Ga7Te10 (R32, #155) (temperature: 300) was studied in r2SCAN, where its max. principal κL (300 K, BTE, r2SCAN) equals 1.85 W m-1 K-1, its directionally averaged lattice thermal conductivity κl at room temperature for a monoisotopic composition (Peierls–Boltzmann equation, r2SCAN) equals 1.41 W m-1 K-1, its 4-phonon to total scattering rate ratio for heat-carrying modes (phonon BTE, r2SCAN, 300 K) equals 13.7 %, its phonon MFP at 50% of cumulative κL at room temperature from the Boltzmann transport equation with r2SCAN equals 113.6 nm, its r2SCAN-BTE κl ∥ a at room temperature equals 1.17 W m-1 K-1 and its κL along b at room temperature (r2SCAN, phonon BTE) equals 1.17 W m-1 K-1.
Within r²SCAN+rVV10, Cd2TeS (I-42d) (temperature: 300) is found to have a max. principal κL (300 K, BTE, r2SCAN) of 3.81 W m-1 K-1, a directionally averaged lattice thermal conductivity κl at room temperature for a monoisotopic composition (Peierls–Boltzmann equation, r2SCAN) of 3.82 W m-1 K-1, a 4-phonon to total scattering rate ratio for heat-carrying modes (phonon BTE, r2SCAN, 300 K) of 25.3 %, a phonon MFP at 50% of cumulative κL at room temperature from the Boltzmann transport equation with r2SCAN of 148.1 nm, a r2SCAN-BTE κl ∥ a at room temperature of 3.77 W m-1 K-1 and a κL along b at room temperature (r2SCAN, phonon BTE) of 3.77 W m-1 K-1.
CrB-type HfAl (temperature: 300) was studied in r2SCAN (remark: without scattering by electrons; metallic, and in good metals electrons carry most of the heat; the lattice part leaves out scattering by electrons, so may be too high), where its max. principal κL (300 K, BTE, r2SCAN) equals 27.36 W m-1 K-1, its directionally averaged lattice thermal conductivity κl at room temperature for a monoisotopic composition (Peierls–Boltzmann equation, r2SCAN) equals 19.29 W m-1 K-1, its r2SCAN-BTE κl ∥ a at room temperature equals 17.53 W m-1 K-1, its κL along b at room temperature (r2SCAN, phonon BTE) equals 11.38 W m-1 K-1 and its κph ∥ c (300 K, BTE, r2SCAN) equals 27.36 W m-1 K-1.
NaInSn2 (P212121, #19) (temperature: 300) was studied in r2SCAN, where its max. principal κL (300 K, BTE, r2SCAN) equals 1.05 W m-1 K-1, its directionally averaged lattice thermal conductivity κl at room temperature for a monoisotopic composition (Peierls–Boltzmann equation, r2SCAN) equals 0.86 W m-1 K-1, its 4-phonon to total scattering rate ratio for heat-carrying modes (phonon BTE, r2SCAN, 300 K) equals 12.6 %, its phonon MFP at 50% of cumulative κL at room temperature from the Boltzmann transport equation with r2SCAN equals 26.7 nm, its r2SCAN-BTE κl ∥ a at room temperature equals 1.05 W m-1 K-1 and its κL along b at room temperature (r2SCAN, phonon BTE) equals 0.74 W m-1 K-1.
Within r2SCAN, rock salt TiN (temperature: 300, grain: 5) (remark: without scattering by electrons; metallic, and in good metals electrons carry most of the heat; the lattice part leaves out scattering by electrons, so may be too high) is found to have a max. principal κL (300 K, BTE, r2SCAN) of 90.20 W m-1 K-1, a directionally averaged lattice thermal conductivity κl at room temperature for a monoisotopic composition (Peierls–Boltzmann equation, r2SCAN) of 126.27 W m-1 K-1, a r2SCAN-BTE κl ∥ a at room temperature of 90.20 W m-1 K-1, a κL along b at room temperature (r2SCAN, phonon BTE) of 90.20 W m-1 K-1 and a κph ∥ c (300 K, BTE, r2SCAN) of 90.20 W m-1 K-1. Experimentally, it has a thermal conductivity of 29.3 W/(m K).
Within r²SCAN+rVV10, Hg2GeTe4 (I-4, #82) (temperature: 300) is found to have a max. principal κL (300 K, BTE, r2SCAN) of 1.24 W m-1 K-1, a directionally averaged lattice thermal conductivity κl at room temperature for a monoisotopic composition (Peierls–Boltzmann equation, r2SCAN) of 1.10 W m-1 K-1, a 4-phonon to total scattering rate ratio for heat-carrying modes (phonon BTE, r2SCAN, 300 K) of 17.0 %, a phonon MFP at 50% of cumulative κL at room temperature from the Boltzmann transport equation with r2SCAN of 58.1 nm, a r2SCAN-BTE κl ∥ a at room temperature of 1.24 W m-1 K-1 and a κL along b at room temperature (r2SCAN, phonon BTE) of 1.24 W m-1 K-1. When Hg2GeTe4 (I-4) is measured, the thermal conductivity is 1 W/(m K) (polycrystal, 323 K, less the electrons' part).
CuPt2S4 (P2/m, #10) (temperature: 300) was studied in r2SCAN, where its max. principal κL (300 K, BTE, r2SCAN) equals 11.73 W m-1 K-1, its directionally averaged lattice thermal conductivity κl at room temperature for a monoisotopic composition (Peierls–Boltzmann equation, r2SCAN) equals 10.31 W m-1 K-1, its 4-phonon to total scattering rate ratio for heat-carrying modes (phonon BTE, r2SCAN, 300 K) equals 11.0 %, its phonon MFP at 50% of cumulative κL at room temperature from the Boltzmann transport equation with r2SCAN equals 117.8 nm, its r2SCAN-BTE κl ∥ a at room temperature equals 11.13 W m-1 K-1 and its κL along b at room temperature (r2SCAN, phonon BTE) equals 10.83 W m-1 K-1.
CdAs2 (I4122, #98) (temperature: 300) was studied in r²SCAN+rVV10, where its max. principal κL (300 K, BTE, r2SCAN) equals 5.51 W m-1 K-1, its directionally averaged lattice thermal conductivity κl at room temperature for a monoisotopic composition (Peierls–Boltzmann equation, r2SCAN) equals 3.68 W m-1 K-1, its 4-phonon to total scattering rate ratio for heat-carrying modes (phonon BTE, r2SCAN, 300 K) equals 11.0 %, its phonon MFP at 50% of cumulative κL at room temperature from the Boltzmann transport equation with r2SCAN equals 63.8 nm, its r2SCAN-BTE κl ∥ a at room temperature equals 2.72 W m-1 K-1 and its κL along b at room temperature (r2SCAN, phonon BTE) equals 2.72 W m-1 K-1.